Simulation summary

Na2CdSnS4 [Pmn2_1, orthorhombic] / HSE06 hybrid DFT / lowest antisite pair formation energy: 0.46 eV
PrPaO4(112) surface [I4_1/amd, tetragonal] / the study of adsorption in HSE06+D4 (starting from r2SCAN's structures) / E_ads of CO (HSE06+D4): -0.33 eV
Bi5Cu4S10 [C2/m] / r2SCAN meta-GGA / modulus of rigidity: 22 GPa / Young's modulus: 57 GPa
Ti8ON3 [Cmmm, orthorhombic], neutral missing nitrogen atom / r2SCAN meta-GGA / vacancy-induced change in total magnetic moment: 0.00 μB
manganese(II) aluminate spinel, ion: O, by: vacancy, directions: 1 / a learned potential (on structures that it relaxed and DFT didn't) / activation energy for oxygen migration by the vacancy mechanism along the most favourable path, from a machine-learned interatomic potential: 0.82 eV
Ti4MoC5 [R-3m, rhombohedral] / revTPSS / volume: 10.1 A^3/atom
La4Ti9Si4O30 [C2/m, monoclinic] / r2SCAN meta-GGA / modulus of rigidity: 69 GPa / Young's modulus: 180 GPa
orthorhombic germanium(II) sulfide [Pnma, orthorhombic] / r2SCAN+rVV10 / ΔE_vac across an isolated layer: 0.00 eV
Ba2Ru7O18 [P-1], interstitial B / r2SCAN+U / binding energy (BE) of one additional B atom: 4.14 eV / V(host + one B atom) − V(host): 8.7 Å^3 / net cell magnetic moment change ΔM for one added B atom: 3 μB
Fe4Co3 [R-3m], (10-14) surface / r2SCAN meta-GGA / surface energy γ: 2.77 J/m²
MgZn2S3 [Cmc2_1, orthorhombic] / a hybrid's calculation of manganese's light (HSE06 ΔSCF on r2SCAN+U's structure, scaled to measurement) / photon energy of Mn(II) emission: 2.191 eV
Rb6AlSb3 [P21/m], (101) surface / r2SCAN+rVV10 / surface energy γ: 0.29 J/m²
Ba2YAg5S6 [C2/m, monoclinic] / r2SCAN+rVV10 / volumetric mass density: 5.69 g cm⁻³ / energy above the convex hull of competing phases: -12 meV/atom / crystal binding energy relative to isolated atoms: 4.33 eV/atom
Ti4GaC2 [R-3m, rhombohedral] / r2SCAN meta-GGA / formation energy per atom: -0.73 eV/atom
L12 MgPt3, neutral missing magnesium atom, Mg-rich regime / r2SCAN meta-GGA / E_form: 3.23 eV
K2Sc3Te6 [C2/m, monoclinic] / r2SCAN+rVV10 / net magnetization: 0.00 Bohr magnetons per atom